[HSE] inverse spinel CdIn2O4 [Imma]: calculated min. direct gap = 1.632 eV
[GW (G0W0@PBEsol)] zinc-blende InP [F-43m]: calculated min. direct gap = 0.902 eV [experiment: band gap = 1.42 eV (zincblende, direct)]
[PBE0@PBE] CsKCl2 [R-3m], at 2 GPa: calculated min. direct gap = 7.414 eV
[DFT-LDA] TiSi2O6 [C222], [010] axis strained by -2.4%, remaining dimensions unchanged: calculated min. direct gap = 4.409 eV
[HSE] CsPbBr3 [Pm-3m], with the lattice vectors of CsPbI3: calculated min. direct gap = 2.849 eV
[GGA-PBE] Sc2InN3 [I4/mmm]: calculated min. direct gap = 0.599 eV
[SCAN] α-GeTe [R3m]: calculated min. direct gap = 0.534 eV
[B3LYP] B20 CoSi: calculated min. direct gap = 0.614 eV
[GW (G0W0@PBE)] ZrO2 [P42/nmc], at 1.5 GPa: calculated min. direct gap = 5.688 eV [experiment: ZrO2 (tetragonal, P42/nmc): smallest direct gap = 5.87 eV (film, nanostructure, 5 nm layers in Al2O3 nanolaminate, Al2O3 absorption subtracted, optical transmission and reflection)]
[HSE] MgZnO2 [Pmn21], ε_[001] = -0.8%, uniaxial: calculated min. direct gap = 3.365 eV [experiment: MgZnO2 (alloy, P63mc): band gap = 4.5 eV (film)]
[HSE06@PBE] KLi2AuO2 [Imm2]: calculated min. direct gap = 2.339 eV
[GGA-PBEsol] orthorhombic tridymite (SiO2) [C2221], under biaxial strain of -2.4% in the (001) plane: calculated min. direct gap = 5.625 eV [experiment: unstrained SiO2 (P42/mnm): optical gap = 8.75 eV (single crystal, 290 K, optical absorption threshold)]
[RPBE] Mn2BiI [P3m1]: calculated min. direct gap = 0.697 eV
[GGA-PBE] HfZrO4 [Pc], under biaxial strain of -0.5% in the (001) plane: calculated min. direct gap = 4.155 eV
[HSE] RbTaO3 [Amm2]: calculated min. direct gap = 4.475 eV
[HSE03] WMo3S8 [Cm], ε_[001] = +1%, uniaxial: calculated min. direct gap = 1.878 eV
[HSE06@PBE] corundum-type Mg4Ta2O9 [P-3c1]: calculated min. direct gap = 6.183 eV
[HSE06@PBE] Ga5AlN6 [R3], ε_[0001] = -0.8%, uniaxial: calculated min. direct gap = 3.367 eV
[GGA-PBEsol] W2S3Se [P3m1]: calculated min. direct gap = 1.450 eV
[GGA-PBEsol] InGa2AlP4 [Cm], under biaxial strain of -2% in the (010) plane: calculated min. direct gap = 1.381 eV
[PBEsol+D3(BJ)] Cd4Se3Te [P3m1] (remark: doubtful: the gap is so narrow that the bands may be crossed or inverted): calculated min. direct gap = 0.117 eV
[HSE] Al4P2AsSb [Cm]: calculated min. direct gap = 1.507 eV
[HSE06@PBE] HfSiC2 [P63mc]: calculated min. direct gap = 1.805 eV
[GGA-PBE] beta-quartz GeO2: calculated min. direct gap = 3.285 eV [experiment: GeO2 (rutile, P42/mnm): band gap = 4.68 eV]
[PBE0@PBE] Zn2HfSnO6 [R3]: calculated min. direct gap = 5.340 eV
[HSE06+D3(BJ)] Cd3HgSe4 [Pm]: calculated min. direct gap = 1.141 eV
[WC] Li2S [Pn-3m]: calculated min. direct gap = 3.005 eV
[WC] Sc4AlN5 [Immm], under biaxial strain of +1.5% in the (001) plane: calculated min. direct gap = 0.785 eV
[HSE] Cu3NbSe3S [R3m], under biaxial strain of +2% in the (11-20) plane: calculated min. direct gap = 2.845 eV
[GW (G0W0@PBE)] Li2O [Fm-3m], +3.6% biaxial strain in the (001) plane: calculated min. direct gap = 6.993 eV
[HSE06@PBE] B6P [R-3m]: calculated min. direct gap = 3.483 eV
[GGA-PBE] RbSbO2 [C2/c], with the lattice vectors of CsSbO2: calculated min. direct gap = 2.286 eV